{"compound": "antifluorite Na2O", "method": "AFQMC on cohesion (against r2SCAN)", "ΔE_coh (AFQMC − DFT) [eV atom⁻¹]": 0.05}
{"compound": "monoclinic NbV3O8", "space_group": "Cm", "method": "r2SCAN+U", "crystal density [g/cm^3]": 4.25, "E_compound − E_competing phases [meV/atom]": 30}
{"compound": "alpha-Sr3(PO4)2", "method": "first-order quasi-harmonic phonons in HSE06 (with r2SCAN's k-mesh correction)", "mean atomic volume at 300 K from the HSE06 hybrid functional with lattice vibrations included [Å³ per atom]": 13.14, "fraction of the positive expansion contribution compensated by NTE modes (mode Grüneisen parameter γi < 0) at 300 K, calculated with HSE06 [%]": 0.00, "measured": "volume = 12.76 Å³/atom (diffraction)"}
{"compound": "tetragonal Th2Cu2Sn", "space_group": "P4/mbm", "system": "(211) facet", "method": "r2SCAN+rVV10", "γ_surf [J/m²]": 1.45}